Calculated properties

We ran PBEsol on InAlAsSb [No. 25] and found that its volume is 28.5 Å³ per atom.

When InGaAlBP$_4$ [No. 8] is calculated with GFN1-xTB (tight binding), the volume is 20.3 Å³ per atom.

We ran MACE-MPA-0 (machine-learned potential) on HfNi2Si2 [I4/mmm] and found that its volume is 13.6 Å³ per atom.

We ran MEAM (force field) on Fe3Ni [Fm-3m] and found that its volume is 11.7 Å³ per atom.

When Mo$_4$S$_3$Te$_2$Se$_3$ [No. 6] is calculated with rev-vdW-DF2, the volume is 20.8 Å³ per atom.

When Mg$_2$SnSiO$_6$ [No. 146] is calculated with rigid-ion Morse (force field), the volume is 10.3 Å³ per atom.

When TaNbW2Se8 [Pmm2] is calculated with r2SCAN+D3(BJ), the volume is 21.3 Å³ per atom.

Experimentally, Pt3Ge2 (Pnma) has a volume of 15.83 Å³/atom (diffraction). When Pt$_3$Ge$_2$ [No. 63] is calculated with PET-OMat-S (machine-learned potential), the volume is 16.6 Å³ per atom.

We ran PBE+D3 on In$_3$Sb$_3$SeTe$_4$S$_4$ [No. 8] and found that its volume is 27.9 Å³ per atom.

When TiTaO$_4$ [No. 109] is calculated with PET-OMat-S (machine-learned potential), the volume is 11.5 Å³ per atom.

When luzonite Al$_{0.25}$Ga$_{0.75}$As [No. 215] is calculated with PBEsol, the volume is 23.2 Å³ per atom.

When YSc2Al3N6 [Cm] is calculated with PBE, the volume is 11.1 Å³ per atom.